DFT results

LDA predicts that TiSnSi2S8 (No. 111) has a volume per atom of 21 A^3/atom.
HSE06@PBE gives a freestanding sheet of BiSbTe3 (No. 160) (2-layer) (remark: doubtful) an EA of 4.1 eV.
PBEsol gives In_Ge in GeSiC2 (No. 115) (1 of 8 replaced) (remark: doubtful) a net μ_spin per cell of 0.371 μ_B and a highest spin magnetic moment among all atomic sites of 0.027 μ_B.
PBE gives a (11-20)-oriented surface of K4ZnCSe (No. 160) (11.1-Å-thick slab) a mean nearest-neighbor separation of 2.595 Å, a slab thickness d between the centres of the outermost atoms of 8.865 Å and a minimum atomic pair distance r_min of 1.850 Å.
PBE+D3(BJ) gives a sheet of Sn3S5Se (R3) (1 layer) (remark: doubtful) an EA of 5.2 eV.
r2SCAN predicts that ScAlB2N4 (P3m1) has a calculated band gap Eg of 2.3 eV.
PBE predicts that a neutral Hg vacancy (3-fold site) in Hg2PBr (R3m) (28-atom cell) has a mean radial displacement of the defect's first coordination shell (positive outward) of -0.194 Å and a maximum displacement of a host atom from its unrelaxed position of 0.864 Å.
LAK predicts that Mo substituting for Ta in TaNbP2 (P-6m2) (1 in 9) has a DOS within ~0.4 eV of EF of 0.174 states/eV per atom.
LDA gives a (0 1 0)-oriented surface of titanium tantalum silicide TiTaSi4 (No. 11) (5.4-Å-thick slab) a work function φ of 4.6 eV.
r2SCAN gives Sc substituting for Ta in TiTa2NbAl12 (Pmmm) (1 in 4) an a-axis length of 3.837 Å, a length of lattice vector b of 7.684 Å, a cell length c of 8.602 Å, an avg. dopant–NN distance (12 neighbors) of 2.855 Å and a ΔV_atom/V_atom of 1.289 %.
rVV10 gives a (10-10)-oriented surface of magnesium zinc selenide MgZnSe2 (No. 186) (10.6-Å-thick slab) (remark: doubtful: it includes the strain energy of another functional's geometry) a surface formation energy of 0.6 J/m2.
LDA predicts that a (10-10)-oriented surface of wurtzite InP (3.6-Å-thick slab) has an ionization potential (IP) of 5.4 eV. Experiment gives InP (F-43m) an ionisation energy of 5.7 eV (sum of gap and electron affinity).
PBEsol predicts that the cesium tin lead iodide Cs2SnPbI6 (No. 123) has a volume per atom of 48 A^3/atom.
PBE predicts that a (0 1 0)-oriented surface of indium gallium arsenide InGaAs2 (No. 8) (4.2-Å-thick slab) has an ionization potential (IP) of 5.2 eV.
LDA predicts that BeBrCl (No. 46) (remark: doubtful: it includes the strain energy of another functional's geometry) has a formation energy from the elements of -1.4 eV/atom.
PBEsol gives a (010) slab of calcium magnesium silicide CaMgSi (~9 Å thick, outermost Mg replaced by Li) a work function φ of 3.4 eV.
PBE gives a (0 1 0)-oriented surface of indium aluminum arsenide InAl2As3 (No. 44) (6.2-Å-thick slab) a surface formation energy of 0.7 J/m2.
PBEsol predicts that the (0001) surface of C40 NbSi2 (P6222) (10.9 Å film) has a surface formation energy of 2.5 J/m2.
PBE gives Ga_Al in copper aluminum tin oxide CuAlSn2O6 (No. 146) (1 of 4 replaced) a DOS within ~0.4 eV of EF of 0.147 states/eV per atom.
HSE06@PBE gives the (010) surface of SnGeSTe (Cm) (4.2 Å film) a calculated direct gap Eg,dir of 1.925 eV.
r2SCAN gives Va_Si[0] in tin silicide Sn7Si (No. 156) (supercell of 32 atoms, under silicon-rich conditions) (remark: doubtful) a ΔEf of 0.9 eV.
PBE gives bcc In an a-axis length of 3.815 Å, a density of 6.865 g cm⁻³, a mean nearest-neighbor separation of 3.304 Å and a mean In–neighbor distance (8 nearest neighbors) of 3.304 Å. Experimentally, In (A6, I4/mmm) has a density of 7.31 g/cm³ (298 K).
r2SCAN gives Va_N[0] (next to 2 Mo and 4 W) in tungsten molybdenum nitride WMoN2 (No. 26) (32-atom supercell) a DOS within ~0.4 eV of EF of 0.372 states/eV per atom.
PET-OMat-S (machine-learned potential) gives RhCoAl2 intermetallic (No. 123) a formation energy from the elements of -0.8 eV/atom.
PBEsol predicts that a (11-20)-oriented surface of delta1-MoN (5.7-Å-thick slab) has a DOS within ~0.2 eV of EF of 0.455 states/eV per atom.
WC gives the silver gallium oxide AgGaO2 (No. 156) a volume per atom of 13 A^3/atom. In experiments on AgGaO2 (Pna21), the volume is 13.59 Å³/atom (293 K, diffraction).
PET-OMat-S (machine-learned potential) predicts that Ge5Sn2C5 (No. 6) has a volume per atom of 16 A^3/atom.
PBEsol predicts that Ge substituting for Sb (5-fold site) in LaPd2Sb2 (P4/nmm) (25% Ge) has a DOS within ~0.4 eV of EF of 0.467 states/eV per atom.
PBE gives a (0 1 0)-oriented surface of tantalum niobium carbide Ta5NbC6 (No. 12) (9.5-Å-thick slab) a work function φ of 4.0 eV.
PBEsol predicts that the (100) surface of TiW3 (C2/m) (8.9 Å film) has a surface formation energy of 3.2 J/m2.
WC+SOC gives SrCd (Pm-3m) a DOS within ~0.4 eV of EF of 0.708 states/eV per atom.
PBE gives a (0 1 0)-oriented surface of hafnium titanium nitride HfTiN2 (No. 59) (8.8-Å-thick slab) a surface formation energy of 1.4 J/m2.